Calculated properties

According to SCAN, Zn₂TeSe (space group P4̄m2) (remark: doubtful: it includes the strain energy of another functional's geometry) has a mixing enthalpy with respect to F4̄3m ZnSe and F4̄3m ZnTe of 24.88 meV atom⁻¹. In experiments on Si (Fd-3m), the volume is 20.02 Å³/atom (298 K, diffraction). According to GFN1-xTB (tight binding), hexagonal diamond Si (space group P63/mmc) has a cell volume per atom of 22.0 Å^3/atom. When NiSe (P63/mmc) is measured, the volume is 15.51 Å³/atom (diffraction). According to TPSS, hexagonal nickel selenide has a cell volume per atom of 15.2 Å^3/atom. According to DFT (PBEsol), GaBAsSb (space group R3m) (+0.8% biaxial strain in the (0001) plane) has a strain perpendicular to the (0001) plane of -0.291 %. At the SevenNet-0 (machine-learned potential) level, ScAgS₂ (space group P3m1) shows a wavenumber of the lowest-lying optical phonon at the Brillouin zone centre (negative if imaginary) of 42.00 1/cm. Measurements on CdS (P63mc) find a density of 4.82 g/cm³ (hexagonal, 298 K) and a = 4.137, c = 6.716 Å (300 K). At the DFT (PBEsol) level, greenockite (cadmium sulfide) shows a ρ of 4.832 g/cm³, a mean nearest-neighbor separation of 2.525 angstrom, a lattice parameter along the a axis of 4.130 angstrom, a cell length c of 6.721 angstrom and a mean bond length between the S site and its 4 nearest neighbours of 2.526 angstrom. At the DFT (PBEsol) level, AgIr (space group P4/mmm) shows a density of states within about 0.4 eV of the Fermi energy of 1.310 states/eV per atom, a DOS spin polarization near EF of -5.47 % and a maximum atom-resolved spin moment of 0.327 μB. According to MACE-MPA-0 (machine-learned potential), zinc-blende ZnSe (space group F4̄3m) (+1% uniaxial strain along [111]) has a strain-induced change in total energy of 0.682 meV atom⁻¹ and a σ (uniaxial, tension positive) of 0.921 GPa.